{"compound": "TaWMo2N4", "space_group": "Amm2", "method": "PET-OMat-S (machine-learned potential)", "remark": "without LO-TO splitting", "highest zone-center phonon frequency [cm-1]": 625}
{"compound": "MnCo7 intermetallic", "space_group": "Fm-3m, cubic", "method": "r2SCAN+rVV10", "net magnetic moment [μB/atom]": 1.99}
{"compound": "PtTe (platinum telluride)", "space_group": "Cmcm, orthorhombic", "method": "PBEsol", "volume [Å³/atom]": 21.7, "experiment": "PtTe (P63/mmc): volume 19.93 Å³/atom (diffraction)"}
{"compound": "Li4AgAu3S4", "space_group": "C2/m", "method": "SevenNet-l3i5 (machine-learned potential)", "volume [Å³/atom]": 19.8}
{"compound": "V4Fe3W intermetallic", "space_group": "Im-3m, cubic", "method": "PBEsol", "volume [Å³/atom]": 12.2}
{"compound": "Mg2SeTe", "space_group": "P4/mmm, tetragonal", "system": "+2.25% shear strain between [100] and [001]", "method": "PBEsol", "calculated smallest direct gap [eV]": 0.827}
{"compound": "BaHfBi2 intermetallic", "space_group": "R-3m, rhombohedral", "system": "-1% biaxial strain in the (0001) plane", "method": "PBEsol", "remark": "without LO-TO splitting", "highest zone-center phonon frequency [cm-1]": 127}
{"compound": "PNO", "space_group": "I212121, orthorhombic", "method": "PET-OMat-S (machine-learned potential)", "volume [Å³/atom]": 13.0}
{"compound": "NaLi2As (sodium lithium arsenide)", "space_group": "Fm-3m, cubic", "method": "PBEsol", "static dielectric constant": 16.1}
{"compound": "NiWB2 (nickel tungsten boride)", "space_group": "Pm, monoclinic", "method": "WC", "density of states within about 0.4 eV of the Fermi level [states/eV per atom]": 0.380}
{"compound": "A15 Ti3Ir", "space_group": "Pm-3n", "system": "+1.2% biaxial strain in the (001) plane", "method": "r²SCAN", "density [g/cm³]": 8.925, "mean distance to the nearest neighbour [Å]": 2.560, "shortest distance from Ir to its first shell of neighbours [Å]": 2.754, "longest distance from Ir to its first shell of neighbours [Å]": 2.825, "strain normal to the (001) plane [%]": -2.123}
{"compound": "Cs2ZnCl5", "space_group": "P4/mmm", "method": "SevenNet-l3i5 (machine-learned potential)", "formation energy [eV/atom]": -1.41}
{"compound": "Au2Ni2SnSb (gold nickel tin antimonide)", "space_group": "I4mm, tetragonal", "method": "PBEsol", "density of states within about 0.2 eV of the Fermi level [states/eV per atom]": 0.654, "shear modulus (Hill average) [GPa]": 30.20, "Young's modulus (Hill average) [GPa]": 83.76, "elastic constant C11 [GPa]": 162.2, "elastic constant C12 [GPa]": 79.66, "elastic constant C13 [GPa]": 111.2}
{"compound": "Ca4Cu3AuGa2 intermetallic", "space_group": "Cm, monoclinic", "system": "+2% biaxial strain in the (001) plane", "method": "rev-vdW-DF2", "density of states within about 0.2 eV of the Fermi level [states/eV per atom]": 0.532}
{"compound": "CuIn3Sb2S2", "space_group": "P-4m2", "method": "HSE12s", "remark": "doubtful", "calculated smallest direct gap [eV]": 0.304}
{"compound": "AlGa2P2Sb", "space_group": "Cm, monoclinic", "system": "-2% biaxial strain in the (100) plane", "method": "LDA", "energy relative to the unstrained cell [meV/atom]": 9.135, "mean in-plane stress, positive in tension [GPa]": -3.362}
{"compound": "PtPd2 intermetallic", "space_group": "Cmcm, orthorhombic", "system": "on the lattice of PtNi2", "method": "WC", "density of states within about 0.2 eV of the Fermi level [states/eV per atom]": 1.460}
{"compound": "scheelite HfGeO4", "system": "+1.2% uniaxial strain along [100]", "method": "r²SCAN", "static dielectric constant": 16.3}
{"compound": "wurtzite-derived BeSiN2", "system": "at 10 GPa", "method": "r²SCAN", "volume [Å³/atom]": 8.0, "experiment": "BeSiN2 (Pna21) at ambient pressure: volume 8.36 Å³/atom (diffraction)"}
{"compound": "Pt4AlGa3", "space_group": "Im-3m", "method": "HSE06", "density of states within about 0.4 eV of the Fermi level [states/eV per atom]": 0.307, "highest zone-centre vibration of the computed cell [cm⁻¹]": 226.3}
{"compound": "In3GaSbAs3", "space_group": "Amm2, orthorhombic", "system": "+3.6% biaxial strain in the (100) plane", "method": "SevenNet-0 (machine-learned potential)", "lowest optical phonon at the zone centre (negative if imaginary) [cm⁻¹]": 45.14}
{"compound": "Rb2ZrF6 (rubidium zirconium fluoride)", "space_group": "Fm-3m, cubic", "method": "PBEsol", "remark": "doubtful: two programs disagree under PBEsol", "mean electron effective mass [m_e]": 7.06}
{"compound": "LuCu4Au intermetallic", "space_group": "F-43m, cubic", "method": "r2SCAN+rVV10", "formation energy [eV/atom]": -0.36}
{"compound": "As2O3", "space_group": "P31c, trigonal", "system": "at 2.5 GPa", "method": "PBEsol", "volume [Å³/atom]": 13.1, "experiment": "As2O3 (P21/c) at ambient pressure: volume 15.41 Å³/atom (diffraction)"}